Computed values

[DFT-PBEsol] CsTiI₃ (P6₃/mmc), ε_biax = +1% in the (10-10) plane: calculated band gap Eg = 0.0 eV
[hybrid DFT (HSE06)] Zr4Pt4SnGeSi2 (Pm) (remark: doubtful): conduction-band effective mass = 0.90 m0
[DFT-PBEsol] Ni2CuGa (P4/mmm): atomic volume = 11 Å3/atom
[hybrid DFT (HSE06)] Ti₃Mo₃C₄ (P3m1): formation energy per atom = -0.3 eV atom⁻¹
[B1WC] Ag₂SiS₂Se (Imm2): calculated minimum vertical band gap = 1.381 eV
[PET-OMat-S (machine-learned potential)] MnOsSi₂ (P2₁): atomic volume = 13 Å3/atom
[DFT (LDA)] K₃AsP₂ (C2/c), uniaxial [100] strain of +1.6%: atomic volume = 30 Å3/atom
[G0W0+BSE] Cs₂HfI₃Cl₃ (Fmm2): binding energy of the lowest zero-momentum exciton = 1.277 eV, photon energy of the first optically allowed exciton resonance = 3.581 eV, BSE refractive index at 589 nm = 1.830
[HSE06+D3] ordered AlCl₀.₅Br₂.₅ (Pm): crystal density = 2.716 g/cm3, average distance from each atom to its closest neighbor = 2.187 Å, lattice parameter along the a axis = 6.955 Å, b-axis lattice constant = 7.099 Å, lattice constant c = 6.970 Å, conventional unit cell angle β = 119.7 °
[DFT (LDA)] ordered Zr₀.₅Ti₂.₅C₂ (P3m1): N(E) within ~0.2 eV of EF = 0.315 states/eV per atom
[DFT (LDA)] ZrRuCo4 (F-43m), +2% biaxial strain in the (001) plane: N(E) within ~0.2 eV of EF = 1.237 states/eV per atom, spin polarisation of the electronic states near the Fermi level = -49.87 %, largest on-site spin moment = 1.421 μB
[AK13] RbMgBiCl6 (P312), at 4.5 GPa: median of the energy distribution of optical transitions = 11.30 eV
[hybrid DFT (HSE06)] W2MoCo2Si4 (P3m1): calculated band gap Eg = 0.0 eV
[PBEsol+U] Li₂UTe₃ (C2/m): largest on-site spin moment = 2.450 μB
[MACE-MPA-0 (machine-learned potential)] In₇Te (Fm-3m): VRH shear modulus G = 4.16 GPa, Hill-averaged Young's modulus = 11.90 GPa, C11 = 29.90 GPa, C12 = 26.71 GPa, C44 = 7.74 GPa, Poisson's ratio (Voigt–Reuss–Hill average) = 0.429
[DFT (LDA)] alpha-titanium: atomic volume = 16 Å3/atom; vs measured: volume = 17.66 Å³/atom (diffraction)
[DFT-PBEsol] Co4Pd3Ni3 (P3m1): minimum optical phonon frequency ω_min at the Γ point (imaginary modes negative) = 37.48 cm-1
[PET-MAD-S 1.6 (machine-learned potential)] PbHgS₂ (P4/mmm) (remark: without LO-TO splitting): highest optical phonon frequency at Γ = 171 cm-1
[r²SCAN+D3(BJ)] SiSe₂ (silicon diselenide) (Ibam), uniaxial [100] strain of +1.5% (remark: doubtful: it relaxed to a cell whose proportions differ from the given one's by over 8%): conduction-band effective mass = 0.67 m0
[DFT-PBEsol] MoWB (P4/mbm): bulk modulus B = 329 GPa
[SevenNet-l3i5+D3(BJ) (machine-learned potential)] VNO2F6 (C2/m) (remark: doubtful: it relaxed to a cell whose proportions differ from the given one's by over 8%; without LO-TO splitting): highest optical phonon frequency at Γ = 2464 cm-1
[DFT-PBEsol] MnNiGa₂ (P4/mmm): N(E) within ~0.2 eV of EF = 0.433 states/eV per atom, ⟨vF⟩ = 4.135 10⁵ m/s, spin polarisation of the electronic states near the Fermi level = -26.73 %, VRH shear modulus G = 71.68 GPa, Hill-averaged Young's modulus = 187.7 GPa, C11 = 274.2 GPa
[hybrid DFT (HSE06)] RaCaScBiO6 (F-43m): calculated band gap Eg = 3.7 eV
[hybrid DFT (HSE06)] La4Au3Pb (Pmm2): atomic volume = 29 Å3/atom